## YMgCu4 [No. 216]
MS2 results
cell volume per atom: 15 A^3/atom

## Zr5Bi [R32]
DFT-r2SCAN results
elastic shear modulus: 44 GPa
modulus of elasticity: 114 GPa

## LiCr2(PO4)3 [No. 9], (1 1 -1) facet
DFT-r2SCAN results
specific surface energy: 0.7 J/m2

## Sc2Au2Sn [No. 127], (2 1 1) facet
DFT-r2SCAN results
specific surface energy: 1.2 J/m2

## PbZrO4 [No. 65]
DFT-r2SCAN results
ΔHf: -2.3 eV/atom

## BaLu2Te4 [No. 62], (0 0 1) facet
DFT-r2SCAN results
specific surface energy: 0.5 J/m2

## K6MgH8 [Fm-3m]
DFT-r2SCAN results
net spin moment: 0.0 μB/atom

## Sr3SnS4 [No. 47]
DFT-HSE06 results
computed bandgap energy: 2.0 eV

## liberite (Li2BeSiO4)
r²SCAN+rVV10 results
calculated density: 2.74 g/cm^3
E_hull (compound itself excluded from the hull): -37 meV atom⁻¹
cohesive energy (E_coh): 5.79 eV/atom
experiment: density 2.69 g/cm³ (liberite, from X-ray cell)

## Sr-åkermanite (Sr2MgSi2O7) [P-421m]
the RPA on formation and cohesion (on r²SCAN's orbitals) results
E_coh (RPA): 5.84 eV/atom
compound formation energy from RPA total energies: -3.30 eV/atom
experiment: formation enthalpy -921.74 kcal/mol, or -3.3309 eV/atom (298 K)

## Sr6Mg7H26 [C2/m]
the RPA on formation and cohesion (on r²SCAN's orbitals) results
E_coh (RPA): 2.49 eV/atom
compound formation energy from RPA total energies: -0.46 eV/atom

## Mn3CoRh2As3 [No. 38]
DFT-r2SCAN results
net spin moment: 1.2 μB/atom

## Al2O3 [Pbcn]
r²SCANh results
computed Eg (direct): 7.58 eV
calculated density: 4.11 g/cm^3
E_hull (compound itself excluded from the hull): 104 meV atom⁻¹
experiment: Al2O3 (hexagonal close-packed oxygen (corundum), R-3c): density 3.96 g/cm³; Al2O3 (α (sapphire), R-3c): band gap 8.8 eV

## CaMgAl [No. 74]
r²SCAN+rVV10 results
cell volume per atom: 24 A^3/atom

## Ca5Sb3 [No. 193]
DFT-PBEsol results
K0: 40 GPa

## Y3Ni3Ga8 [Immm], (100) surface, no spin
DFT-r2SCAN results
specific surface energy: 1.4 J/m2

## Ba8Sb4O17 [No. 8]
DFT-r2SCAN results
calculated density: 6.18 g/cm^3
E_hull (compound itself excluded from the hull): 45 meV atom⁻¹
cohesive energy (E_coh): 5.02 eV/atom

## Cr7Re6 [No. 166]
DFT-PBEsol results
elastic shear modulus: 136 GPa
modulus of elasticity: 359 GPa

## Li4Fe3Cr3Sb2O16 [No. 8]
r²SCAN+U results
K0: 156 GPa

## NaCl [P63/mmc], (10-10) surface
DFT-r2SCAN results
specific surface energy: 0.2 J/m2
experiment: NaCl (Fm-3m): surface energy 0.3 J/m² (experimental)

## AlS [R3m]
r²SCAN+rVV10 results
K0: 35 GPa

## CaNi2O4 [Cmcm]
DFT-r2SCAN results
cell volume per atom: 10 A^3/atom

## Hf4C2O [C2/m]
DFT-r2SCAN results
ΔHf: -1.4 eV/atom

## β-ThSi2
derived from the RPA on the volume (on r²SCAN's orbitals) results
thorium mass per unit volume (RPA): 6.33 g/cm^3

## CaPbSe2 [No. 123], (1 1 0) facet
r²SCAN+rVV10 results
VBM depth below vacuum: 4.4 eV

## Bi2Ge2Se5 [P-3m1]
vdW-DF-cx results
cell volume per atom: 25 A^3/atom

## alpha-B2O3 [No. 152]
a learned potential, at 300 K with vibrations, on a structure that the potential relaxed and DFT didn't results
mean atomic volume at T = 300 K from a machine-learned force field with lattice vibrations: 9.07 A^3/atom
experiment: volume 9.05 Å³/atom (diffraction)

## F [No. 64]
DFT-HSE06 results
computed Eg (direct): 6.17 eV

## TeS2 [No. 166]
r²SCAN+rVV10 results
net spin moment: 0.0 μB/atom

## Pb2Ti4O9F2 [No. 12]
r²SCAN+rVV10 results
net spin moment: 0.0 μB/atom

## KCaAsO4 [Cmcm]
DFT-r2SCAN results
cell volume per atom: 15 A^3/atom

## Hf4Ni3As8 [No. 115]
DFT-r2SCAN results
elastic shear modulus: 63 GPa
modulus of elasticity: 165 GPa